Calculated properties

YSc2Al2GaN6 (C2) / MACE-MPA-0 (machine-learned potential) / highest zone-centre vibration of the computed cell 650.5 cm⁻¹ / energy of mixing from YSc4GaN6 and YAl4GaN6 in the C2 structure 48.98 meV/atom
K5SnAs3 (P21/c), neutral As vacancy (6-fold site), 36-atom cell / r²SCAN / largest shift of a host atom 0.381 Å
VAu₄ (I4/m, no. 87) / GGA-PBE / density of states within about 0.2 eV of the Fermi level 0.893 states/eV per atom / spin polarisation near the Fermi level 65.78 % / largest spin moment on one atom 1.878 μB; vs lab value: ordered moment 1 μB (for V, pulsed-field magnetization)
WMoS₂Te₂ (Pm, no. 6), Sb_S center (site 4 of 4), 25% Sb-doped / PBE+D3(BJ) (remark: doubtful) / lattice constant c 12.78 Å
ordered Rb₃P₀.₅As₀.₅ (P6̄m2, no. 187), neutral v_Rb center (next to 3 As, 1 P and 7 Rb), 24-atom cell, chemical potentials of the pure elements / SevenNet-0 (machine-learned potential) / formation energy 0.22 eV
Si₂CGe (R3m, no. 160), neutral C_Si center (next to 1 C), supercell size: 28 atoms / GGA-PBEsol / density of states within about 0.4 eV of the Fermi level 0.091 states/eV per atom
BaGa₅ (P6/mmm, no. 191) / SevenNet-0 (machine-learned potential) / elastic constant C44 1.41 GPa / highest zone-centre vibration of the computed cell 130.4 cm⁻¹ / Poisson's ratio (Hill average) 0.456
molybdenum tetraphosphide (C2/c, no. 15) / GGA-PBEsol / density of states within about 0.2 eV of the Fermi level 0.086 states/eV per atom
1T-tin(IV) selenide (P3̄m1, no. 164) / optB88-vdW / volume 27.3 Å³ per atom; vs lab value: volume 25.64 Å³/atom (diffraction)
NiAl2 (P-3m1), neutral H interstitial, 27-atom cell, Ni-rich / GGA-PBEsol / formation energy 0.11 eV
MnP-type nickel monosilicide / LDA (remark: doubtful: it includes the strain energy of another functional's geometry) / formation energy -0.59 eV per atom; vs lab value: formation enthalpy -85.9 kJ/mol, or -0.445 eV/atom
CaNiZnP2 (I-4m2) / GGA-PBE / density of states within about 0.4 eV of the Fermi level 0.419 states/eV per atom
ordered MoP₀.₅As₁.₅ (Cm, no. 8), Sn_P center, on 1 of 6 sublattice sites / GGA-PBE / density of states within about 0.4 eV of the Fermi level 0.361 states/eV per atom
La₂PtAuAl₆(010) surface (Cm, no. 8), film 8.7 angstroms in thickness / GGA-PBEsol / mean distance to the nearest neighbour 2.636 Å / distance between the film's outermost nuclei 6.803 Å / shortest distance between two atoms 2.439 Å
Ti₃Nb₃Al₂C₄ (P3m1, no. 156), N_C center (site 2 of 4), 8.33% N-doped / GGA-PBEsol / density of states within about 0.4 eV of the Fermi level 0.335 states/eV per atom
AgSn₂ (Fm3̄m, no. 225), Al_Sn center, on 1 of 16 sublattice sites / GGA-PBEsol / substitution energy 0.22 eV
YLuO3 (P3m1), Zr substituting for Lu (site 1 of 3), 16.7% Zr / r²SCAN / net spin moment of the cell 1 μB / largest spin moment on one atom 0.596 μB
Pt2Si (I4/mmm), (100) surface, 5.9 Å film / GGA-PBEsol / work function 5.10 eV; vs lab value: Pt2Si (I4/mmm): work function 5.6 eV
HfSeTe (P3m1, no. 156), isolated sheet, 4-layer / PW91 (remark: doubtful) / work function 4.91 eV
Li₆VCl₈ (Fm3̄m, no. 225) / r²SCAN / calculated band gap 2.59 eV
SnSSe (P2₁/m, no. 11), isolated sheet, 2-layer / HSE06 / calculated band gap 1.53 eV; vs lab value: SnSSe (alloy, P-3m1): band gap 1.59 eV (nanostructure, diffuse reflectance)
ordered Ge₁.₅Si₁.₅N₄ (P6̄, no. 174), Sb_Si center, on 1 of 6 sublattice sites / GGA-PBEsol / substitution energy 6.26 eV
BaSrTiMnO₆ (Pmmm, no. 47) / GGA-PBE / magnetic moment 0.30 μB per atom
HfZrTi₂O₈ (Cm, no. 8) / MACE-MPA-0+D3(BJ) (machine-learned potential) / volume 13.0 Å³ per atom